Calculated properties

PBEsol run on cooperite (platinum(II) sulfide), -1% uniaxial strain parallel to [100] (remark: without LO-TO splitting) finished: highest-frequency Γ mode without LO–TO splitting = 479 1/cm
r2SCAN run on monoclinic Cs2H2SSe [Pm], at the lattice parameters of Rb2H2SSe (remark: without LO-TO splitting) finished: highest-frequency Γ mode without LO–TO splitting = 2665 1/cm
PBEsol run on tetragonal Fe2Na2OS2 [I4/mmm] (remark: without LO-TO splitting) finished: highest-frequency Γ mode without LO–TO splitting = 547 1/cm
PBEsol run on tetragonal RuYSi [P4/nmm] (remark: without LO-TO splitting) finished: highest-frequency Γ mode without LO–TO splitting = 356 1/cm
MACE-MPA-0 (machine-learned potential) run on cubic PdTi6Sb [Pm-3] (remark: without LO-TO splitting) finished: highest-frequency Γ mode without LO–TO splitting = 281 1/cm
PBEsol run on monoclinic Zn3Mg3GeS8 [C2/m] (remark: without LO-TO splitting) finished: highest-frequency Γ mode without LO–TO splitting = 340 1/cm
PET-OMat-S (machine-learned potential) run on cubic BaF2 [Fm-3m], -1.6% biaxial strain in the (110) plane (remark: without LO-TO splitting) finished: highest-frequency Γ mode without LO–TO splitting = 248 1/cm; vs lab value: unstrained BaF2 (fluorite, Fm-3m): highest zone-centre phonon = 240.9 cm⁻¹ (single crystal, 300 K, Raman spectroscopy)
HSE06 run on tetragonal NiRh2Hf [P4/mmm] (remark: without LO-TO splitting) finished: highest-frequency Γ mode without LO–TO splitting = 236 1/cm
PBEsol run on tetragonal dicobalt boride (Co2B) [I4/mcm], (001)-plane biaxial strain: -0.8% (remark: without LO-TO splitting) finished: highest-frequency Γ mode without LO–TO splitting = 539 1/cm
r2SCAN+D3(BJ)-ATM run on rhombohedral YFrSe2 [R-3m] (remark: without LO-TO splitting) finished: highest-frequency Γ mode without LO–TO splitting = 205 1/cm
r2SCAN run on AlN [F-43m] (remark: without LO-TO splitting) finished: highest-frequency Γ mode without LO–TO splitting = 667 1/cm; vs lab value: AlN (F-43m): highest zone-centre phonon = 646 cm⁻¹ (film, infrared spectroscopic ellipsometry)
EAM (force field) run on tetragonal Ni3Au4 [I4/mmm] (remark: without LO-TO splitting) finished: highest-frequency Γ mode without LO–TO splitting = 230 1/cm
PBEsol run on trigonal Ga2Cu2Ge [P-3m1] (remark: without LO-TO splitting) finished: highest-frequency Γ mode without LO–TO splitting = 195 1/cm
r2SCAN run on delafossite ScCuO2 [R-3m], -3.6% uniaxial strain along [0001] (remark: without LO-TO splitting) finished: highest-frequency Γ mode without LO–TO splitting = 748 1/cm
r2SCAN run on rhombohedral CuLaGe2 [R-3m] (remark: without LO-TO splitting) finished: highest-frequency Γ mode without LO–TO splitting = 197 1/cm
PET-OMAD-S (machine-learned potential) run on monoclinic scandium(III) selenide (Sc2Se3) [C2/c] (remark: without LO-TO splitting) finished: highest-frequency Γ mode without LO–TO splitting = 301 1/cm